Calculated properties

crystal  symmetry  functional  remark  result  measured
PrScO₃  Pnma, no. 62  vdW-DF-cx  4f levels left out  calculated Eg (direct) 4.34 eV  band gap = 4.74 eV
orthorhombic Sb2Se3  Pnma  optB88-vdW  -  cell parameter a 12.117 Å; lattice parameter b 4.047 Å; unit-cell parameter c 11.608 Å  a = 11.775, b = 3.975, c = 11.626 Å (orthorhombic, 300 K, Pnma setting, powder XRD, on the paper's own axes)
B1 PbS  -  BEEF-vdW  -  volume 27.8 Å³/atom  volume = 25.86 Å³/atom (120 K, diffraction)
rock-salt KBr  Fm-3m  r2SCANh  -  calculated bandgap energy 5.69 eV  band gap = 7.4 eV
orthorhombic K₃SbS₄  -  HSE06 hybrid DFT  -  calculated Eg (direct) 3.44 eV  -
WOF₄  P-1, no. 2  r2SCAN+rVV10  -  formation energy -2.79 eV atom⁻¹  WOF4 (C2/m): formation enthalpy = -1394.4 kJ/mol (298.15 K)
Ba2InSbSe5  Cmc21  B3LYP  -  calculated bandgap energy 1.86 eV  band gap = 1.92 eV (powder)
wolframite InTaO4  P2/c  optB86b-vdW  -  volume 12.2 Å³/atom  volume = 11.98 Å³/atom (diffraction)
B2 LaAg  -  rev-vdW-DF2  -  formation energy -0.27 eV atom⁻¹  -
L21 Pd₂TiSn  -  r2SCAN meta-GGA  -  cell parameter a 6.418 Å  a = 6.335 Å (cubic MnCu2Al-type full Heusler, 300 K, powder XRD)
Bi2I4O13  P212121  r2SCAN0  -  formation energy -0.50 eV atom⁻¹  -
haydeeite (Cu₃Mg(OH)₆Cl₂)  -  revPBE  -  cell parameter a 6.409 Å; unit-cell parameter c 5.953 Å  a = 6.273, c = 5.747 Å (293 K, diffraction)
γ-CuBr  F-43m, no. 216  vdW-DF2  -  calculated bandgap energy 0.20 eV  band gap = 2.94 eV (298 K)
LiBH₄  Pnma, no. 62  HSEsol  -  calculated bandgap energy 8.13 eV  -
EuO  Fm-3m  RPBE  -  site-resolved spin magnetic moment of Eu 6.63 μ_B  ordered moment = 6.9 μB (rock salt, for Eu)
rutile-type MnF₂  -  r2SCAN0  -  modulus of elasticity in shear (isotropic) 31.7 GPa; polycrystalline Young's modulus E 86.0 GPa; effective isotropic Poisson ratio 0.357; elastic stiffness constant C11 113 GPa; elastic stiffness constant C12 92.0 GPa; elastic stiffness constant C13 80.6 GPa  shear modulus = 31.65 GPa (rutile, 300 K, Hill average of single-crystal constants, pulse ultrasonic), Poisson's ratio = 0.349 (rutile, 293 K, Hill average of single-crystal constants, pulse ultrasonic), C11 = 103 GPa (rutile, single crystal, ultrasonic light diffraction), C12 = 82 GPa (single crystal, 200 K, ultrasonic velocity), C13 = 72.6 GPa (single crystal, 200 K, ultrasonic velocity)
parascandolaite (KMgF₃)  -  HSEsol  -  calculated Eg (direct) 9.89 eV  -
β-Ag₂Te  P2₁/c, no. 14  HSEsol  -  formation energy -0.14 eV atom⁻¹  formation enthalpy = -36 kJ/mol, or -0.124 eV/atom (monoclinic, 298 K)
Ti₃GeC₂ MAX phase  -  rVV10  -  elastic stiffness constant C33 314 GPa; elastic stiffness constant C44 124 GPa; elastic stiffness constant C66 125 GPa  -
La₅Ge₃  P6₃/mcm, no. 193  PET-OMat (a learned potential that was trained on PBE), at its own relaxed structure and not DFT's  -  formation energy -0.70 eV atom⁻¹  -
Ba2GdInTe5  Cmc21  HSE06 hybrid DFT  -  site-resolved spin magnetic moment of Gd 7.04 μ_B  -
Mn5Si3-type Zr₅Si₃  -  rVV10  -  cell parameter a 8.023 Å; unit-cell parameter c 5.609 Å  a = 7.886, c = 5.558 Å (Mn5Si3 type)
MnGa₄  Im-3m, no. 229  r2SCAN0  -  site-resolved spin magnetic moment of Mn 3.25 μ_B  ordered moment = 0.8 μB (cubic PtHg4 type, for Mn, 1.5 K, neutron powder diffraction)
CsCl-type TmCd  Pm-3m, no. 221  optB88-vdW  -  cell parameter a 3.671 Å  a = 3.663 Å (CsCl type, 298 K)